1. tungsten ditelluride (WTe<sub>2</sub>) (Pmn2<sub>1</sub>, orthorhombic): HSE06 hybrid DFT computed energy band gap 0.0 eV [expt.: WTe2 (1T' monolayer, Pmn21): band gap = 0.06 eV (monolayer, film, doped, ARPES)]
2. lead selenide (PbSe) (I4/mmm, tetragonal): rVV10 mass density 7.813 g/cm^3, ⟨d<sub>NN</sub>⟩ 3.116 Å, unit cell dimension a 4.407 Å, c lattice constant 6.263 Å, mean distance d<sub>avg</sub> of the 3 nearest atoms from the Pb site 3.116 Å [expt.: PbSe (rock salt, Fm-3m): density = 8.26 g/cm³]
3. Mg<sub>5</sub>ZnO<sub>6</sub> (P2/m, monoclinic): DFT (PBE) formation energy -2.5 eV per atom
4. Ta<sub>3</sub>Nb<sub>5</sub>N<sub>8</sub> (Pm, monoclinic), at 8 GPa: DFT (PBEsol) maximum first-shell N–neighbour separation r<sub>max</sub> 2.197 Å, (V − V<sub>0</sub>)/V<sub>0</sub> -2.163 %
5. cuprous oxide (Cu<sub>2</sub>O) (Pn-3m, cubic), +2.4% biaxial strain in the (001) plane: HSEsol computed energy band gap 1.9 eV [expt.: unstrained Cu2O (Pn-3m): band gap = 2.1 eV (298 K)]
6. Pb<sub>2</sub>SeTe (Pmc2<sub>1</sub>, orthorhombic), -1.5% biaxial strain in the (100) plane: MACE-MPA-0 (machine-learned potential) strain energy per atom 2.377 meV atom⁻¹, average of the two in-plane principal stresses (tension taken as positive) -0.783 GPa
7. Ga<sub>2</sub>TeSe (P3m1, trigonal): PBE+D4 computed energy band gap 0.2 eV [expt.: GaTe0.5Se0.5 (alloy, monoclinic, C2/m): band gap = 1.8 eV (nanostructure, photoluminescence)]
8. VO4 (C2/c): HSE06 hybrid DFT computed minimum direct energy gap 2.309 eV
9. Al<sub>5</sub>P<sub>3</sub>As<sub>2</sub> (R3m, rhombohedral): PET-OMat-S (machine-learned potential) (remark: without LO-TO splitting) top zone-centre optical mode 456 1/cm
10. Sc<sub>2</sub>InAl<sub>3</sub>Cd<sub>3</sub>O<sub>12</sub> (Cm, monoclinic): SevenNet-0 (machine-learned potential) K<sub>0</sub> 151 GPa
11. Co<sub>6</sub>Cu (R-3m, rhombohedral): r2SCAN+rVV10 mean density of states in a window of roughly ±0.2 eV centred on E<sub>F</sub> 0.653 states/eV per atom, spin polarization around the Fermi energy -61.24 %, largest single-site spin moment (m<sub>max</sub>) 1.923 μB
12. PtPbSeTe (P4/mmm, tetragonal): r2SCAN meta-GGA unit cell dimension a 4.079 Å, c lattice constant 5.953 Å, mass density 10.21 g/cm^3, ⟨d<sub>NN</sub>⟩ 2.885 Å
13. CuPt-type Ga<sub>2</sub>SbAs: DFT-LDA volume per atom 25 Å³/atom
14. delafossite CuRhO<sub>2</sub> (R-3m, rhombohedral), +0.75% shear strain between [0001] and [1-100]: DFT (PBEsol) (remark: doubtful) electron band mass 0.53 m_0
15. Nb2WReS8 (P3m1): PBE+D3(BJ) volume per atom 18 Å³/atom
16. RuCuZn<sub>4</sub> (P6/mmm, hexagonal): SevenNet-0 (machine-learned potential) (remark: without LO-TO splitting) top zone-centre optical mode 220 1/cm
17. Mg<sub>2</sub>TiSn<sub>3</sub>O<sub>10</sub> (Cm, monoclinic), +2.25% biaxial strain in the (001) plane, other dimensions held: DFT-LDA average of the two in-plane principal stresses (tension taken as positive) 7.876 GPa
18. CoPSe<sub>3</sub> (R-3, rhombohedral), at 8 GPa: rev-vdW-DF2 volume per atom 17 Å³/atom
19. ZrTa<sub>7</sub>Si<sub>8</sub> (Amm2, orthorhombic): DFT (PBEsol) volume per atom 16 Å³/atom
20. PdNi7Si8 (Cm), -3% biaxial strain in the (001) plane, other dimensions held: DFT (PBEsol) mean density of states in a window of roughly ±0.4 eV centred on E<sub>F</sub> 0.270 states/eV per atom, strain energy per atom 32.64 meV atom⁻¹, average of the two in-plane principal stresses (tension taken as positive) -15.23 GPa
21. Mg3ZnO4 (Pm-3m), +0.75% shear strain between [001] and [110]: DFT (PBEsol) strain energy per atom 0.205 meV atom⁻¹, shear component of the stress tensor 0.962 GPa
22. Bi<sub>2</sub>SeTe<sub>2</sub> (R3m, rhombohedral): MACE-MPA-0+D3(BJ) (machine-learned potential) shear modulus (VRH average) 16.64 GPa, VRH Young's modulus 43.01 GPa, elastic tensor component C<sub>11</sub> 67.74 GPa, elastic tensor component C<sub>12</sub> 24.71 GPa, elastic tensor component C<sub>13</sub> 24.70 GPa, elastic tensor component C<sub>33</sub> 38.61 GPa
23. ZrW<sub>2</sub>MoN<sub>4</sub> (P2/m, monoclinic), +1.6% uniaxial strain along [100]: DFT (PBEsol) volume per atom 10 Å³/atom
24. Al<sub>4</sub>Hf<sub>3</sub>C<sub>6</sub> (R-3m, rhombohedral), -1.5% biaxial strain in the (0001) plane: DFT (PBEsol) mean density of states in a window of roughly ±0.4 eV centred on E<sub>F</sub> 0.139 states/eV per atom, strain energy per atom 8.547 meV atom⁻¹, average of the two in-plane principal stresses (tension taken as positive) -7.952 GPa
25. ScBN<sub>2</sub> (P3m1, trigonal), on the lattice of AlBN2: DFT (PBEsol) electron band mass 1.90 m_0
26. HfPdSi<sub>2</sub> (Pmc2<sub>1</sub>, orthorhombic): PET-OMat-S (machine-learned potential) K<sub>0</sub> 127 GPa
27. ZnIn2Se4 (Aem2): SevenNet-0+D3(BJ) (machine-learned potential) shear modulus (VRH average) 15.03 GPa, VRH Young's modulus 39.42 GPa, largest normal-mode wavenumber at the simulation cell's Brillouin-zone center 206.6 1/cm, energy per atom referenced to the I-4 atomic arrangement 9.041 meV atom⁻¹, ν<sub>H</sub> 0.312, longitudinal acoustic velocity (polycrystalline average) 3.186 km/s
28. strontium carbide-I, +3% uniaxial strain along [110]: r2SCAN meta-GGA volume per atom 20 Å³/atom [expt.: unstrained SrC2 (I4/mmm): volume = 19.09 Å³/atom (diffraction)]
29. Li<sub>2</sub>VNbO<sub>6</sub> (R-3, rhombohedral): DFT-LDA mass density 4.420 g/cm^3, ⟨d<sub>NN</sub>⟩ 1.884 Å, unit cell dimension a 4.968 Å, c lattice constant 13.38 Å, mean distance d<sub>avg</sub> of the 6 nearest atoms from the V site 1.855 Å
30. HfTiZr<sub>2</sub>Se<sub>8</sub> (C222, orthorhombic): DFT (PBEsol) mean density of states in a window of roughly ±0.4 eV centred on E<sub>F</sub> 0.246 states/eV per atom
31. lithium arsenide (Li<sub>3</sub>As) (Fm-3m, cubic): r2SCAN+D3(BJ) volume per atom 14 Å³/atom [expt.: Li3As (P63/mmc): volume = 16.27 Å³/atom (diffraction)]
32. BYNO (Ba<sub>2</sub>YNbO<sub>6</sub>) (Fm-3m, cubic), +2% biaxial strain in the (111) plane: DFT (PBEsol) (remark: without LO-TO splitting) top zone-centre optical mode 779 1/cm [expt.: unstrained Ba2YNbO6 (Fm-3m): highest zone-centre phonon = 806 cm⁻¹ (powder, Raman)]